Calculated properties

- orthorhombic ZnCu2GeS2Te2 (space group Fmm2, No. 42), under 4 GPa pressure: DFT-PBEsol (remark: without LO-TO splitting) top zone-centre optical mode 332 cm^-1
- monoclinic yttrium indium copper oxide Y2InCu3O6 (space group C2/m, No. 12), under 4 GPa pressure: DFT-PBEsol (remark: without LO-TO splitting) top zone-centre optical mode 689 cm^-1
- NiCuTe (space group F-43m), at 5 GPa: SevenNet-l3i5 (machine-learned potential) (remark: without LO-TO splitting) top zone-centre optical mode 185 cm^-1
- Sr2SiO4 (space group I4/mmm): DFT (r2SCAN) (remark: without LO-TO splitting) top zone-centre optical mode 622 cm^-1
- rhombohedral Zn3CaSeTe3 (space group R3m, No. 160), under 6 GPa pressure: DFT (r2SCAN) (remark: without LO-TO splitting) top zone-centre optical mode 271 cm^-1
- L12 TiCo3 (space group Pm-3m), -1.5% biaxial strain in the (001) plane: DFT-PBEsol (remark: doubtful: the cells may be in different spin or electronic states, so their differences needn't come from the stated change; without LO-TO splitting) top zone-centre optical mode 297 cm^-1
- GeSi3 (space group P-3m1): PET-OMAD-S (machine-learned potential) (remark: without LO-TO splitting) top zone-centre optical mode 485 cm^-1; vs experiment: Si0.75Ge0.25 (diamond-type random alloy, Fd-3m): highest zone-centre phonon = 502 cm⁻¹ (film, 300 K, Raman scattering)
- cubic Sc-Zr-Ru-Fe compound ScZrRuFe (space group F-43m, No. 216): DFT (r2SCAN) (remark: without LO-TO splitting) top zone-centre optical mode 264 cm^-1
- tetragonal Co-Ru-Au compound CoRuAu2 (space group I-4m2, No. 119): DFT-PBEsol (remark: without LO-TO splitting) top zone-centre optical mode 193 cm^-1
- orthorhombic barium tin oxide Ba2SnO4 (space group Pbam, No. 55): hybrid DFT (HSE06) (remark: without LO-TO splitting) top zone-centre optical mode 594 cm^-1
- LiNO3 (space group R32): vdW-DF-cx (remark: without LO-TO splitting) top zone-centre optical mode 1310 cm^-1; vs experiment: LiNO3 (R-3c): highest zone-centre phonon = 1385 cm⁻¹ (single crystal, polarized Raman spectroscopy)
- rhombohedral In4BPSb4 (space group R3m, No. 160): DFT (r2SCAN) (remark: without LO-TO splitting) top zone-centre optical mode 523 cm^-1
- rock-salt InSe (space group Fm-3m, No. 225), +2% strain applied along the [001] axis: PET-OMAD-S (machine-learned potential) (remark: without LO-TO splitting) top zone-centre optical mode 109 cm^-1; vs experiment: unstrained InSe (γ (3R), R3m): highest zone-centre phonon = 225 cm⁻¹ (single crystal, A1 nonpolar mode, Raman scattering)
- Nb2CoSi2 (space group Immm): HISS (remark: without LO-TO splitting) top zone-centre optical mode 500 cm^-1
- monoclinic lithium indium bismuth telluride Li2InBiTe4 (space group P2/m, No. 10): DFT-PBEsol (remark: without LO-TO splitting) top zone-centre optical mode 235 cm^-1
- anticotunnite Li2O, +0.5% strain applied along the [010] axis: DFT (r2SCAN) (remark: without LO-TO splitting) top zone-centre optical mode 685 cm^-1; vs experiment: unstrained Li2O (antifluorite, Fm-3m): highest zone-centre phonon = 520 cm⁻¹ (powder, Raman spectroscopy)
- rhombohedral Al2YCNO (space group R-3m, No. 166): DFT-PBEsol (remark: without LO-TO splitting) top zone-centre optical mode 759 cm^-1
- trigonal calcium magnesium antimonide CaMg2Sb2 (space group P-3m1, No. 164), (0001) in-plane biaxial strain of +2%: DFT-PBEsol (remark: without LO-TO splitting) top zone-centre optical mode 239 cm^-1
- orthorhombic tin silicide SnSi7 (space group Amm2, No. 38): DFT (r2SCAN) (remark: without LO-TO splitting) top zone-centre optical mode 494 cm^-1
- hexagonal Y-Pd-Al compound YPd2Al3 (space group P6/mmm, No. 191), (10-10) in-plane biaxial strain of +3%: HISS (remark: without LO-TO splitting) top zone-centre optical mode 433 cm^-1
- Sr2RhAuN (space group P4/mmm): DFT-PBEsol (remark: without LO-TO splitting) top zone-centre optical mode 793 cm^-1
- HfCuIn (space group P63mc): SevenNet-l3i5 (machine-learned potential) (remark: doubtful: it relaxed to a cell whose proportions differ from the given one's by over 8%; without LO-TO splitting) top zone-centre optical mode 188 cm^-1
- tetragonal calcium titanium copper germanide CaTiCu2Ge (space group I-4m2, No. 119): DFT-PBEsol (remark: without LO-TO splitting) top zone-centre optical mode 252 cm^-1
- orthorhombic Sc-Zr compound ScZr3 (space group Pmm2, No. 25): MACE-MPA-0 (machine-learned potential) (remark: without LO-TO splitting) top zone-centre optical mode 144 cm^-1
- tetragonal Sr-Ca-Au compound Sr2CaAu (space group P4mm, No. 99): DFT-PBEsol (remark: without LO-TO splitting) top zone-centre optical mode 171 cm^-1
- rhombohedral lithium silver lead chloride LiAgPb2Cl6 (space group R3, No. 146): MACE-MPA-0 (machine-learned potential) (remark: without LO-TO splitting) top zone-centre optical mode 220 cm^-1
- MnP-type PdSi, (100) in-plane biaxial strain of -2.4%: PET-OMat-S (machine-learned potential) (remark: without LO-TO splitting) top zone-centre optical mode 377 cm^-1
- tetragonal scandium zirconium gallium nitride Sc2ZrGaN (space group P4/mmm, No. 123): DFT-PBEsol (remark: without LO-TO splitting) top zone-centre optical mode 581 cm^-1
- orthorhombic strontium lead selenide Sr3PbSe4 (space group Pmmm, No. 47): PET-OMat-S (machine-learned potential) (remark: without LO-TO splitting) top zone-centre optical mode 149 cm^-1
- orthorhombic Sc4Se3SCl4 (space group Fmm2, No. 42), (001) in-plane biaxial strain of +2%: HSE06+D3(BJ) (remark: without LO-TO splitting) top zone-centre optical mode 331 cm^-1
- orthorhombic NiGe (space group Pnma), -0.8% biaxial strain in the (010) plane: MACE-MPA-0 (machine-learned potential) (remark: without LO-TO splitting) top zone-centre optical mode 254 cm^-1
- LaIrZn (space group P-6m2), +2.4% uniaxial strain along [1-100], other dimensions held: DFT (r2SCAN) (remark: without LO-TO splitting) top zone-centre optical mode 205 cm^-1